Simulation summary

formula  space group  case  theory  remark  result  observed
ClGa  Fm-3m  -  r²SCAN+U+rVV10  -  atomic volume 27 Å3/atom  -
PtTm  Pm-3m  -  PBE  4f levels left out  calculated band gap 0.0 eV  -
rock-salt CoO  Fm-3m  double counting: following, kelvin: 600  PBEsol+DMFT at 600 K, paramagnetic  -  calculated energy gap of the paramagnetic state from dynamical mean-field theory 3.2 eV; maximum persistent local moment μ_loc (one Cartesian component, paramagnetic DMFT) 2.9 Bohr magnetons; largest instantaneous local magnetic moment along one axis from DMFT 2.89 Bohr magnetons  -
CoCrLa2O6  P21/c  -  HSE06  -  maximum atomic magnetic moment μ_max 2.41 Bohr magnetons; saturation magnetisation μ_0M_s 0.31 T  -
AlF4K  P4/mmm  -  r2SCAN  -  ρ 2.86 g cm⁻³; decomposition energy (negative if stable) 89 meV per atom; cohesion energy 4.89 eV/atom  -
F3LiV  R-3  transition: Néel  r²SCAN+U fit to orders, mean field  -  mean-field T_N from exchange constants fitted to magnetic orderings 442 K  -
Au4GdLi2  I4/mmm  element: Li  r2SCAN  -  binding energy of the most weakly bound Li atom 1.12 eV; extraction voltage of the most weakly bound Li atom 1.12 V; effective volume of the most weakly bound Li atom 1.3 Å3; ΔM_tot of the cell on removal of one Li atom -0.01 Bohr magnetons  -
Be2Ni2Si  I4/mmm  -  r2SCAN  -  magnetic moment per atom 0.0 Bohr magnetons per atom  -
AsMnPd2  I4/mmm  -  r2SCAN  -  magnetic moment per atom 1.0 Bohr magnetons per atom  -
MoN2Ta  P63/mmc  -  PBE  -  atomic volume 11 Å3/atom  -
Br3Hf2I  Pmn21  -  r²SCAN+rVV10  -  ρ 7.41 g cm⁻³; decomposition energy (negative if stable) 61 meV per atom; cohesion energy 4.40 eV/atom  -
Hf6PdSb  Fm-3m  -  r2SCAN  -  ρ 13.14 g cm⁻³; decomposition energy (negative if stable) 104 meV per atom; cohesion energy 5.91 eV/atom; Fermi-level density of states 0.66 per eV per atom  -
La3Sb2Te4  Pmmn  -  HSE06  -  calculated band gap 0.0 eV  -
GeMgO3 ilmenite  -  -  r2SCAN  -  calculated direct band gap 5.00 eV  GeMgO3 (Pbca): optical gap 5.68 eV (polycrystal, 295 K, diffuse reflectance)
BeB2S4  I-4  -  HSE06, on the structure from r²SCAN, of the electrons alone, at long wavelengths  -  n_HSE06 2.415; Δn (HSE06) 0.033  -
Te2TlY  R-3m  -  r2SCAN  -  bulk modulus B 33 GPa  -
KNaO  Fddd  -  PBE  -  atomic volume 19 Å3/atom  -
zabuyelite (Li2CO3)  C2/c  -  r²SCAN+rVV10  -  G 30.1 GPa; Young's modulus E 77.5 GPa  -
AlAuLa  Imm2  compare: elements  LDA  -  V0 (LDA) 22.12 Å3/atom; energy of formation ΔEf (DFT-LDA) -0.762 eV/atom  -
CrNbO6Sr2  Fm-3m  -  HSE06  -  magnetic moment per atom 0.0 Bohr magnetons per atom  -
Lu2N2Pd  I4/mmm  -  r2SCAN  -  atomic volume 14 Å3/atom  -
BaS  Pm-3m  -  derived from G₀W₀@HSE06  -  one-shot GW bandgap correction ΔEg on top of HSE06 0.76 eV  -
MnO3Se  Pnma  -  r2SCAN  -  maximum atomic magnetic moment μ_max 4.21 Bohr magnetons; saturation magnetisation μ_0M_s 0.00 T; FM stabilisation energy against the most favourable competing order -25.5 meV per magnetic atom  ordered moment 4.64 μB (for Mn, 2.6 K, neutron powder diffraction)
BO3Sb  I41  -  PBE  -  magnetic moment per atom 0.0 Bohr magnetons per atom  -